First-principles data

formula & space group & system & observed & method & remark & result \\
\hline
Sr2HfPbO6 & P4/m & - & - & MACE-MPA-0 (machine-learned potential) & - & bulk modulus 133 GPa \\
Zn$_3$TlCrO$_6$ & R3m, rhombohedral & - & - & r2SCAN & - & maximum site-projected spin moment 2.930 μ_B \\
PbSi$_3$C$_2$Ge$_2$ & Cm, monoclinic & - & - & PBEsol & - & volume 18 Å³/atom \\
BiScS$_3$ & - & two-dimensional crystal & - & LDA & - & calculated smallest direct gap 2.015 eV \\
Hg$_2$AsCl & P3m1, trigonal & - & - & PBE+D3(BJ) & - & lowest zone-center optical phonon frequency (negative if imaginary) 13.44 cm⁻¹ \\
Ga2Al2AsP3 & Fmm2 & - & - & r2SCAN+D3(BJ) & doubtful: it includes the strain energy of another functional's geometry & formation enthalpy -0.6 eV per atom \\
InI & - & two-dimensional crystal & - & SCAN & - & calculated band gap 2.6 eV \\
YbMn$_2$Sb$_2$ & P$\bar{3}$m1, trigonal & - & ordered moment = 3.6 μB (trigonal CaAl2Si2-type, for Mn, neutron diffraction) & r2SCAN & 4f moments left out & maximum site-projected spin moment 4.065 μ_B \\
Cs2BaZrS4 & P-3m1 & - & - & PET-OMat-S (machine-learned potential) & - & volume 32 Å³/atom \\
GeSi2N4 & Pm & - & - & LDA & - & harmonic average of the effective mass of holes over crystal directions 1.075 m_e \\
HfSn$_3$S$_8$ & P2/m, monoclinic & under biaxial strain of +1% in the (001) plane & - & PBE+D3(BJ) & - & longest Sn bond length in the first coordination shell 2.630 Å; out-of-plane strain ε$_⊥$ for the (001) orientation -0.760 % \\
4H-SiC & - & at 2 gigapascals & SiC (3C, F-43m) at ambient pressure: smallest direct gap = 6.0 eV (298 K) & GW (G₀W₀@PBEsol) & - & calculated smallest direct gap 4.293 eV \\
HfTiSbP & P$\bar{6}$m2, hexagonal & ordered, space group P3m1, 5% unlike pairs & - & r2SCAN & - & calculated band gap 0.0 eV \\
CdSnS$_2$ & R3m, rhombohedral & uniaxial strain ε = +0.75% along [1$\bar{1}$00] & - & PBE+D3(BJ) & doubtful & static dielectric constant κ 14 \\
Zr$_2$TaNbN$_4$ & P$\bar{6}$m2, hexagonal & under biaxial strain of +0.75% in the (11$\bar{2}$0) plane & - & PBEsol & - & density of states N(E) averaged over approximately E$_F$ ± 0.2 eV 0.363 states/eV per atom; strain energy per atom 2.329 meV per atom; avg. in-plane stress (+ = tension) 4.538 GPa \\
SnWO$_5$ & Amm2, orthorhombic & - & - & r2SCAN & doubtful: it includes the strain energy of another functional's geometry & formation enthalpy -1.9 eV per atom \\
Mn$_3$AlC & Pm$\bar{3}$m, cubic & without spin polarization & - & r2SCAN & - & density of states N(E) averaged over approximately E$_F$ ± 0.4 eV 1.505 states/eV per atom \\
ordered Hf$_{0.25}$Zr$_{0.75}$O$_2$ & Pmm2, orthorhombic & +2.4% biaxial strain in (100), no Poisson relaxation & - & r2SCAN & - & electron band mass 0.90 m_e \\
CaMnSO$_2$ & P4/mmm, tetragonal & at 6 gigapascals & - & revTPSS & - & net spin moment 0.0 Bohr magnetons per atom \\
ZrNbN$_2$ & P4/mmm, tetragonal & - & - & RPBE & - & formation enthalpy -1.4 eV per atom \\
ordered MoS$_{0.5}$Se$_{1.5}$ & - & two-dimensional crystal, under an in-plane biaxial strain of -0.75% & - & rSCAN & doubtful & E$_{vac}$ − E$_{VBM}$ 5.9 eV \\
TiSnS$_3$Se & P3m1, trigonal & under biaxial strain of -1.5% in the (0001) plane & - & LDA & - & volume 20 Å³/atom \\
ordered ZnS$_{0.625}$Se$_{0.375}$ & P3m1, trigonal & - & - & HSE06@PBE & - & calculated smallest direct gap 2.585 eV \\
BiTaSe4 & Cmmm & - & - & PBE & - & volume 29 Å³/atom \\
AuCu3-type YPt$_3$ & - & - & - & PBEsol & - & density of states N(E) averaged over approximately E$_F$ ± 0.2 eV 0.683 states/eV per atom; average Fermi velocity 4.140 10⁵ m/s \\
marcasite-type RuP2 & Pnnm & - & volume = 14.42 Å³/atom (diffraction) & PET-MAD-S 1.6 (machine-learned potential) & - & volume 15 Å³/atom \\
ZnTe & F$\bar{4}$3m, cubic & - & electronic permittivity = 7.3 (optical dielectric constant) & PBE & doubtful & average ε$_∞$ 9.226 \\
Ga$_3$AlN$_2$P$_2$ & Cm, monoclinic & - & - & PET-MAD-S 1.6 (machine-learned potential) & - & formation enthalpy -0.4 eV per atom \\
ordered ZnS$_{0.5}$Se$_{0.5}$ & P3m1, trigonal & +1.5% biaxial strain in (0001), no Poisson relaxation & - & LDA & - & lowest zone-center optical phonon frequency (negative if imaginary) 63.60 cm⁻¹; average ε$_∞$ 6.690; static refractive index n(0) averaged over directions 2.587 \\
CsLuSn$_2$O$_6$ & I$\bar{4}$2m, tetragonal & - & - & SevenNet-l3i5 (machine-learned potential) & - & formation enthalpy -1.9 eV per atom \\
PtPb$_4$C$_4$Sn & P3m1, trigonal & - & - & PBEsol & - & volume 19 Å³/atom \\
HfV$_2$Nb$_2$N$_5$ & R3m, rhombohedral & - & - & PBEsol & - & density of states N(E) averaged over approximately E$_F$ ± 0.2 eV 0.590 states/eV per atom \\